DFT results

formula; space group; case; functional; remark; result; measured
BaCaGa₄O₈; Imm2, no. 44; neutral interstitial H atom, 28-atom simulation cell, with respect to the elemental phases; rSCAN; doubtful: it includes the strain energy of another functional's geometry; formation energy 2.08 eV; -
RuIr; R-3m; -; PBE; -; "electronic density of states near the Fermi level (within about 0.2 eV) 0.942 states/eV per atom; average electron speed at the Fermi level 6.835 10⁵ m/s"; -
gallium monophosphide; P3m1, no. 156; Si replacing P, substituted fraction x = 1/18; MACE-MPA-0 (machine-learned potential); -; energy of substitution 1.20 eV; -
Rb5CuSe3; P31m; Sb substituting for Se, 1 in 9; PET-OMat-S (machine-learned potential); -; energy of substitution 2.16 eV; -
Ga₄Al₂As₅Sb; P3m1, no. 156; Si replacing As (site 2 of 5), substituted fraction x = 1/15; PBE; doubtful; energy of substitution 1.47 eV; -
ordered Mg₀.₅Zn₀.₅O(010) surface; Pmc2₁, no. 26; 16.8 Å thin film; optB88-vdW; -; ionisation energy 5.06 eV; -
SnGeS₂Se₂; Pm, no. 6; atomically thin sheet, 1L; vdW-DF-C09; doubtful: it includes the strain energy of another functional's geometry; formation energy from the elements -0.26 eV/atom; -
cadmium dibromide; -; Au replacing Cd in a sheet, substituted fraction x = 1/12; r2SCAN; -; energy of substitution 3.04 eV; -
MnPdGe; P-62m, no. 189; -; r2SCAN; doubtful: it includes the strain energy of another functional's geometry; formation energy from the elements -0.40 eV/atom; -
CdFeBr₄; C2/m, no. 12; atomically thin sheet, 1L; r2SCAN+rVV10; -; "electronic density of states near the Fermi level (within about 0.2 eV) 0.678 states/eV per atom; spin polarisation near the Fermi level -100 %; maximum spin magnetic moment on a single atom 3.611 μB"; -
3C-carborundum(110) surface; -; 12.4-Å-thick slab passivated with hydrogen; r2SCAN; doubtful: it includes the strain energy of another functional's geometry; surface energy referenced to the bulk and molecular H₂ -0.044 J/m2; -
In₆P₅As; C222, no. 21; neutral vacancy on the In sublattice (next to 4 P), periodic cell with 24 atoms; r2SCAN; -; "average outward breathing displacement of the defect's nearest neighbours -0.051 angstrom; largest displacement of a host atom 0.099 angstrom"; -
CdAl₅(001) surface; P2/m, no. 10; 21.6 Å thin film; LDA; -; work function 4.22 eV; -
dhcp Al; P63/mmc; (0001) surface, 7.1 Å film; r2SCAN; -; "average distance from each atom to its closest neighbor 2.808 angstrom; vertical distance between the film's topmost and bottommost nuclei 4.661 angstrom; shortest interatomic distance d_min 2.808 angstrom"; -
ordered W₀.₅Mo₀.₅Se₂; Pmma, no. 51; atomically thin sheet, 1L; PBE0@PBE; -; theoretical energy band gap 2.77 eV; W0.5Mo0.5Se2 (monolayer, P63/mmc): optical gap 1.63 eV (monolayer, 12 K, photoluminescence)
LiZn₃(0001) surface; P6₃/mmc, no. 194; 8.6 Å thin film; r2SCAN+D4; -; electronic density of states near the Fermi level (within about 0.2 eV) 0.272 states/eV per atom; -
t-hafnium(IV) oxide(101) surface; -; 8.8 Å thin film; PBE; -; ionisation energy 6.75 eV; -
α-germanium(II) selenide; -; atomically thin sheet, thickness of 3 layers; HSE06@PBE; -; ionisation energy 4.82 eV; GeSe (orthorhombic (GeS-type, Pnma)): ionisation energy 5.47 eV (photoemission)
alpha-PbO2-type GeO2; Pbcn; (100) surface, 6.6 Å film; HSE06@PBE; -; electron affinity 6.29 eV; -
zinc-blende GaAs; F-43m; (110) surface, 18.1 Å film; PBEsol; -; "average distance from each atom to its closest neighbor 2.454 angstrom; vertical distance between the film's topmost and bottommost nuclei 16.59 angstrom; shortest interatomic distance d_min 2.434 angstrom"; -
InGaSSe; R3m; -; HSE03; -; theoretical minimum vertical band gap 1.131 eV; -
lithium indium ditelluride(11-20) surface; P3m1, no. 156; 11.3 Å thin film; PBEsol; -; "average distance from each atom to its closest neighbor 2.703 angstrom; vertical distance between the film's topmost and bottommost nuclei 9.956 angstrom; shortest interatomic distance d_min 2.624 angstrom"; -
Ta₂TiC₃; Immm, no. 71; -; PBE; -; electronic density of states near the Fermi level (within about 0.2 eV) 0.310 states/eV per atom; -
Hf₄Nb₂CN₅; P-3m1, no. 164; -; PBE; -; formation energy from the elements -1.44 eV/atom; -